Calculated properties

| compound | space group | system | lab value | method | remark | result |
|---|---|---|---|---|---|---|
| sinoite (Si₂N₂O) | - | nearest-neighbor Vac(N)–B(Si) pair, charge -1, spin 1/2, about C1 symmetry, nucleus: Si with 1 O at 1.65 Å, 2 N at 1.74 to 1.77 Å and 1 Si at 2.48 Å, 3.43 Å from the atom with the most spin | - | HSE06 hybrid DFT | this charge is never the stable one | net spin on the atom (in its Voronoi cell) 0.170 electrons; net s spin on the atom (in its PAW sphere) 0.050 electrons; net p spin on the atom (in its PAW sphere) 0.053 electrons; net d spin on the atom (in its PAW sphere) 0.006 electrons |
| Li2AgSn | F-43m | averaged over orientations, single crystal with fully diffuse surfaces | - | r2SCAN + a Boltzmann size-effect model | not checked against measurements; its bulk resistivity comes from a calculation that missed its lab check | square-wire resistivity at 295 K (5 nm wide) 32.6 μΩ cm; square-wire resistivity at 295 K (10 nm wide) 20.7 μΩ cm; square-wire resistivity at 295 K (20 nm wide) 14.7 μΩ cm; square-wire resistivity at 295 K (50 nm wide) 11.1 μΩ cm |
| Ru_Al defect in the first atomic plane of the Al-terminated (001) facet of θ-CuAl₂ | - | off-site relaxation of Ru | - | r2SCAN+rVV10 on rescaled rev-vdW-DF2 geometries | the same calculation in rev-vdW-DF2 missed its lab check on pure metals; run without spin, though it may be magnetic | substitution energy (Ru taken from solid Ru, Al returned to solid Al) -0.01 eV; segregation energy (from the like site 4.7 Å deep, negative if this site is favored) 0.25 eV |
| clean Si(001)-(2×1) surface with Ge as the topmost atomic layer | - | reaction Sb (second layer) + Ge (top layer) → Sb (top layer) + Ge (second layer) (direct exchange between the top two layers; the two bonded atoms swap places directly, with no adatom or vacancy to help), periodic surface cell, 2.36 nm² | - | RPBE//r2SCAN+rVV10 | not checked against measurements; its electronic state is in doubt | activation barrier 0.77 eV; reverse barrier 1.29 eV; overall barrier (largest rise from any state to a later one) 0.97 eV |
| hydroxylated α-Al₂O₃(0001) (15.3 bridging OH per nm²) with adsorbed ZnCl₂ | - | molecular adsorption, coverage 0.73 nm⁻² | - | HSE06-D3//r2SCAN+rVV10 | not checked against measurements | adsorption energy (negative if bound) -2.01 eV |
| the gas-phase dissociation NbF5(AsH3)⁺ (in loosely held pieces) → NbF4(AsH3)⁺ + F | - | - | - | ωB97M-V//ωB97X-D3(BJ) | not checked against measurements | dissociation energy at 0 K 3.14 eV |
| amorphous InGaZnO4 (cooled at 3 K/ps) | - | Zn atom (bonded to 4 O; 3.44 Å from the defect) at an O vacancy (charge +2; the missing O was bonded to 1 In, 2 Ga and 1 Zn; nearest metals In at 2.2 Å, Zn at 2.4 Å, Ga at 2.5 Å, Ga at 2.8 Å and In at 3.1 Å) | - | LAK on r2SCAN geometries | such values missed their lab check; a learned potential made the glass; the sign means little, as η is near 1 | quadrupole coupling C_Q of ⁶⁷Zn 32.0 MHz |
| clean InN(10-10) | - | reaction In(CH3)3(g) → In(CH3)2* + CH3* (dissociative adsorption; In(CH3)2 goes to the N atom and CH3 to the In atom) at two bonded surface atoms (bare In and bare N), 1.61 nm² cell | - | HSE06-D3(BJ)//r2SCAN+rVV10 | not checked against measurements | adsorption energy before reaction (negative if bound) -2.10 eV; reaction energy (from the separated reactants to the product) -2.74 eV |
| gas-phase reaction SbH2(NHMe) → SbH + MeNH2 | - | - | - | ωB97M(2)//PBE0-D3(BJ) | not checked against measurements | reaction enthalpy at 298 K 79.1 kJ/mol |
| Al | Fm3̄m, #225 | [110] tensile deformation with full transverse and shear relaxation | - | r2SCAN meta-GGA | - | transverse strain (perpendicular to the load and to [001], at 1% tensile strain) -0.2 %; transverse strain (perpendicular to the load and to [001], at 2.5% tensile strain) -0.5 %; transverse strain (perpendicular to the load and to [001], at 5% tensile strain) -0.9 %; transverse strain (perpendicular to the load and to [001], at 7.5% tensile strain) -1.3 %; transverse strain (perpendicular to the load and to [001], at 10% tensile strain) -1.6 %; transverse strain (perpendicular to the load and to [001], at 12.5% tensile strain) -1.8 % |
| gaseous LaH(OMe)2 | - | name: hydridodimethoxolanthanum | - | ωB97M-V//ωB97X-D3(BJ) | - | La 6s share of the extra electron's orbital in the relaxed anion 40 %; La 5d share of the extra electron's orbital in the relaxed anion 21 %; share of the extra electron's orbital in the relaxed anion that lies outside the free atoms' occupied shells 36 %; root-mean-square radius of the extra electron's orbital in the relaxed anion 3.2 Å |
| otherwise uncovered germanium (001) surface with 2×1 periodicity | - | reaction C(CH3)3* → H* + CH2C(CH3)2(g) (β-hydride elimination; the group's β H atom goes to a surface Ge atom that is two bonds from its site) at the two atoms of one dimer (Ge-C(CH3)3 and Ge-H), periodic surface cell, 2.56 nm² | - | transition-state theory on RPBE//r2SCAN+rVV10 | not checked against measurements | log10 of the rate constant of crossing the barrier in s⁻¹ (300 °C) -2.0; log10 of the rate constant of crossing the barrier in s⁻¹ (400 °C) 0.3; log10 of the rate constant of crossing the barrier in s⁻¹ (500 °C) 2.0 |
| zinc-blende InP | F-43m | Bi on In's site, neutral | - | r2SCAN + T-matrix and Boltzmann transport | this method missed its lab check | threshold defect concentration (lowering the lattice thermal conductivity at 300 K by 10%) 6.1e+17 cm⁻³; threshold defect concentration (lowering the lattice thermal conductivity at 300 K by 50%) 1.8e+19 cm⁻³ |
| CaIrSi3 | I4mm | - | a = 4.183, c = 9.873 Å (tetragonal, noncentrosymmetric CeRhSi3 type, 100 K, synchrotron powder XRD) | r2SCAN meta-GGA | - | lattice constant a 4.186 Å; lattice constant c 9.877 Å |
| clean (001) surface of silicon with 2×1 periodicity | - | reaction C (second layer) + Si (top layer) → C (top layer) + Si (second layer) (direct exchange between the top two layers; the two bonded atoms swap places directly, with no adatom or vacancy to help), periodic surface cell, 2.36 nm² | - | r2SCAN+rVV10 | a bare dimer is flat rather than buckled in some state; a structure isn't fully relaxed; its electronic state is in doubt | zero-point correction to the activation barrier (from an intermediate) -0.02 eV |
| Si₄O₅N₂ in the amorphous state | - | reaction Si-N + HF → Si-F + H-N of one molecule with one Si-N bond, attack at Si bearing 3 O and 1 N, on one 1.84 Å bond picked for its low-lying product, the leaving N shared by 3 Si at 110° and 142° to the bond | - | r2SCAN on r2SCAN+rVV10 geometries | the same calculation in r2SCAN+rVV10 missed its lab check on reaction energies; a learned potential made the glass | reaction energy (from the free gas and the empty glass, negative if favourable) -2.79 eV |
| Lu₈Te | P6̄2m, #189 | geometry optimized at the r²SCAN level | - | DFT (PBEsol) | - | ballistic conductance per area (across the (0001) plane) 0.517 ×10¹⁵ S/m²; ballistic conductance per area (across the (10-10) plane) 0.221 ×10¹⁵ S/m²; ballistic conductance per area (across the (11-20) plane) 0.222 ×10¹⁵ S/m²; ballistic conductance per area (across the (10-11) plane) 0.485 ×10¹⁵ S/m² |
| Ir | Fm3̄m, #225 | vacancy-trapped sulfur, S coordinated by 8 Ir | - | RPBE on rescaled r2SCAN geometries | not checked against measurements; the small cell strains the interstitial, raising its energy | binding energy of interstitial S to the vacancy (positive if they attract, without zero-point energy) 3.87 eV; binding energy of interstitial S to the vacancy (positive if they attract, with zero-point energy from r2SCAN) 3.91 eV |
| rutile SnO₂ | - | Ruᵢ | - | DD-RSH-CAM | a lower state may be missing; this method missed its lab check on levels | emission width at 300 K (electron capture at charge +4) 0.62 eV |
| shorted ZrO₂-based FeCAP (Pca21 phase, (111) orientation) with Ni(111) electrodes | - | monodomain ferroelectric 6 cation layers thick, fcc Ni strained to be commensurate with it, sharp interfaces, zero of polarization at cubic fluorite | - | PBEsol on r2SCAN+rVV10 geometries | not checked against measurements | out-of-plane electric field in the film (negative if it opposes the polarization) 0.3 MV/cm |
| wurtzite GaN with 8.33% Lu on the cation sublattice | - | unstressed, disorder represented by a single Ga₄₄Lu₄N₄₈ quasirandom cell | - | r2SCAN meta-GGA | not checked against measurements | electromechanical coupling kt² 2.7 % |
| thermally activated (plasma-free) ALD of TaSi₂ on TaSi₂(101̄2) with Si termination, exposures in the order TaCl₅, SiH₄, H₂ | - | doses: 10 Pa for 2 s then 100 Pa for 10 s then 100 Pa for 10 s, with 5 s purges | - | a mean-field microkinetic model on r2SCAN+rVV10//rev-vdW-DF2 (worse than guessing on published processes) | this model missed its lab check; some by-products' volatility is assumed; saturation is unsure, as dense layers rebuild the surface; no growth of TaSi2; that may be false, as this functional puts deposition too far uphill | net Si growth per cycle (200 °C) 0.00 atoms/nm²; net Ta growth per cycle (200 °C) 0.00 atoms/nm²; net Si growth per cycle (300 °C) 0.27 atoms/nm²; net Ta growth per cycle (300 °C) 0.14 atoms/nm²; net Si growth per cycle (400 °C) 0.24 atoms/nm²; net Ta growth per cycle (400 °C) 0.12 atoms/nm² |
| a-In–Ga–Zn–O with cation ratio In:Ga:Zn = 3:2:1 | - | O atom (bonded to 3 In at 2.03 to 2.09 Å), defect-free, melt-quenched sample 1 | - | HSE06 on r2SCAN geometries | such values missed their lab check; a learned potential made the glass | quadrupole coupling C_Q of ¹⁷O 5.36 MHz |
| monoclinic ZrO₂ | - | nearest-neighbor Hᵢ–Fᵢ pair, charge -1, spin 1/2, about C1 symmetry, nucleus: H with 1 O at 0.97 Å and 1 Zr at 2.43 Å, part of the defect, 2.43 Å from the atom with the most spin | - | PBEsol on HSE06 geometries | this charge is never the stable one | isotropic ¹H hyperfine coupling a 8.75 MHz; axial ¹H hyperfine coupling b (A∥ = a + 2b) 1.68 MHz; net spin on the atom (in its Voronoi cell) 0.012 electrons |
| the reaction Ti(Cp)* → Ti(cyclo[CCHCHCHCH])* + H* on Si-terminated C49-TiSi2(021) (axes a < c < b) | - | - | - | harmonic transition-state theory on RPBE//rev-vdW-DF2 | - | log10 of the forward rate constant in s⁻¹ (200 °C) -10.0; log10 of the forward rate constant in s⁻¹ (300 °C) -6.1; log10 of the forward rate constant in s⁻¹ (400 °C) -3.3; log10 of the backward rate constant in s⁻¹ (300 °C, per site at unit coverages) -0.1 |
| a-In–Ga–Zn–O with cation ratio In:Ga:Zn = 4:1:1 | - | O atom (bonded to 1 In and 2 Ga; 3.57 Å from the defect) at an O vacancy holding one H (charge -1; as H on metal; the missing O was bonded to 3 In and 1 Ga; nearest metals In at 2.2 Å, In at 2.2 Å, Ga at 2.6 Å, In at 2.9 Å and In at 3.0 Å) | - | HSE06 on r2SCAN geometries | such values missed their lab check; a learned potential made the glass; metals trap two of the electrons, and in HSE06 such forms are almost never as stable as charge +1; includes a lasting rearrangement of the glass | quadrupole coupling C_Q of ¹⁷O 5.64 MHz |
| SiH₂SiH₂/TiSi(210) (Si termination, lattice parameters b < c < a) | - | - | - | rev-vdW-DF2 | - | shortest bond from adsorbate Si to surface Si 2.34 Å; shortest bond from adsorbate Si to surface Ti 2.63 Å; shortest bond from adsorbate H to surface Ti 2.00 Å; longest Si-H bond length within the adsorbate 1.58 Å; Si-Si bond length within the adsorbate 2.46 Å |
| transition state of the gas-phase reaction Al(CH3CH(CH3)O)(CH3)2 + Si(NH2)4 → Al(NHSi(NH2)3)(CH3CH(CH3)O)(CH3) + CH4 | - | singlet path; second reactant: a molecular model of an amino group; surface modeled: silicon nitride | - | ωB97X-D3(BJ) | - | Al-C distance (breaking bond) 2.13 Å; Al-C Mayer bond order (breaking bond) 0.64; H-N distance (breaking bond) 1.35 Å; H-N Mayer bond order (breaking bond) 0.33; Al-N distance (forming bond) 1.91 Å; Al-N Mayer bond order (forming bond) 0.72 |
| surface reaction SiF₂_ads → SiF_ads + F_ads on Mo(110) with 14.3 × 10¹⁴ cm⁻² of preadsorbed Si | - | cell cross-section 1.12 nm^2 | - | RPBE//rev-vdW-DF2 | the saddle has no imaginary mode on a rigid slab | activation barrier from the adsorbed reactant 0.87 eV; reverse activation barrier from the separately adsorbed products 0.76 eV; energy of the transition state relative to the gas-phase reactant -0.34 eV; energy of the transition state less that on the clean surface, both relative to the gas 1.28 eV |
| gas-phase dissociative electron attachment e⁻ + MoCp2F2 → MoCpF2 + Cp⁻ | - | - | - | r2SCAN-D4//ωB97X-D3(BJ) | not checked against measurements; a ground state's spin is unsure | thermochemical threshold energy at 0 K 0.77 eV |
| pristine (0001) facet of Ru | - | ordered monolayer of the carboxylic acid C3H6O2 (R-COOH → RCOO* + ½ H2, R = ethyl), 4.54 × 10¹⁴ molecules/cm², 2 per cell | - | optB88-vdW on rev-vdW-DF2 geometries | this kind of calculation missed its lab check; such changes were mostly too negative; noisy by about 0.05 eV | change in work function on coating -1.61 eV |
| Mo(110)/m-HfO₂(010)/Mo(110) MIM structure with 5.6 added oxygen atoms per nm² | - | Mo atom (bonded to 1 O at 2.00 Å and 10 Mo at 2.57 to 3.18 Å; in the electrode's outer plane) in a stack | - | LAK ΔSCF on r2SCAN geometries | atoms' shifts narrowly missed their lab check; one small model of the interface | core-level Mo 3d5/2 binding energy (from the Fermi level, calibrated to one measured line) 228.00 eV; core-level Mo 3d binding-energy shift (relative to the mean line inside the electrode) -0.19 eV |